Computed values

cubic Ru2Y(111) surface (Fd-3m); DFT (r2SCAN); surface energy: 1.93 J/m2
V4InGeC2 (P-6m2); DFT (r2SCAN); volume: 12.5 Å³/atom
Li5Cu3S4 (P-42m); r2SCANh; volume: 14.0 Å³/atom
cubic La4C3 (I-43d); DFT (r2SCAN); energy of formation: -0.10 eV/atom
monoclinic InCuRb2I6 (P2_1/c); hybrid DFT (HSE06); theoretical least direct gap: 1.10 eV
cubic SrCsF3 (Im-3); DFT (r2SCAN); density: 4.28 g/cm³; energy above competing phases: 16 meV/atom; cohesive energy: 4.69 eV/atom
tetragonal TlRu2Pu3 (P4/mmm); DFT (PBE); volume: 22.0 Å³/atom
Ni3Mg2Si Laves phase; DFT (r2SCAN); volume: 12.9 Å³/atom
monoclinic Lu2YbTe4 (P2/m); r2SCAN+rVV10; theoretical band gap: 0.00 eV
triclinic AlMn2RbO6 (P1); r2SCAN+rVV10; bulk modulus: 76 GPa
orthorhombic Cu2BaTe2 (Pnma); hybrid DFT (HSE06); theoretical band gap: 1.23 eV
monoclinic BiLaSb4 (P2_1/m), compare: mixture; LDA against the same mixture; energy in LDA above the mixture of its competing phases: 21 meV per atom
hexagonal NiHf2AsP (P6_3/mmc); DFT (r2SCAN); energy of formation: -1.10 eV/atom
cementite-type Pd3Si; DFT (r2SCAN); energy of formation: -0.61 eV/atom; vs measured: formation enthalpy = -252.3 kJ/mol, or -0.65373 eV/atom
HoS (Fm-3m); DFT (PBE); volume: 20.7 Å³/atom; vs measured: volume = 20.36 Å³/atom (diffraction)
CaMnF5 (C2/c); r2SCAN+U+rVV10; density: 3.15 g/cm³; energy above competing phases: 9 meV/atom
monoclinic Sn3Cs2Se7 (C2); r2SCAN+rVV10; net moment: 0.00 μB/atom
tetragonal Cu3Sr2As4 (P-4m2); DFT (r2SCAN); net moment: 0.00 μB/atom
monoclinic GaLiI3 (P2_1/m); DFT (r2SCAN); density: 4.30 g/cm³; energy above competing phases: -19 meV/atom; cohesive energy: 2.54 eV/atom
PbLuAgF6 (Imm2); hybrid DFT (HSE06); net moment: 0.00 μB/atom
orthorhombic IO2F (Pnma); r2SCAN+D4; density: 4.65 g/cm³; energy above competing phases: 89 meV/atom
YPt2Ga3 (P6/mmm); DFT (r2SCAN); energy of formation: -0.85 eV/atom
rhombohedral NbKO3 (R-3); DFT (r2SCAN); density: 3.93 g/cm³; energy above competing phases: 31 meV/atom; cohesive energy: 5.91 eV/atom; vs measured: NbKO3 (distorted perovskite, Amm2): density = 4.62 g/cm³
monoclinic BeNi8ThSi4 (Cc); DFT (r2SCAN); energy of formation: -0.57 eV/atom
Y4Zr3O12 (P-1); DFT (r2SCAN); volume: 13.3 Å³/atom
PrZn (Pm-3m); DFT (PBE) (remark: 4f levels left out); theoretical band gap: 0.00 eV
monoclinic ReTiCa2O6 (P2_1/c); DFT (r2SCAN); theoretical least direct gap: 0.70 eV
TaVN2 (P-6m2); DFT (r2SCAN); net moment: 0.00 μB/atom
rhombohedral Fe2BiLaO6 (R3); r2SCAN+rVV10; net moment: 0.00 μB/atom
Tm8Rh3Ir5 (Pm-3m); DFT (r2SCAN); volume: 18.9 Å³/atom
Bi2GaTe3Cl3 (R-3); r2SCAN+rVV10; density: 5.93 g/cm³; cohesive energy: 2.88 eV/atom
Li4CoPtO6 (C2); r2SCAN+U (remark: the magnetic order is undecided); net moment: 0.08 μB/atom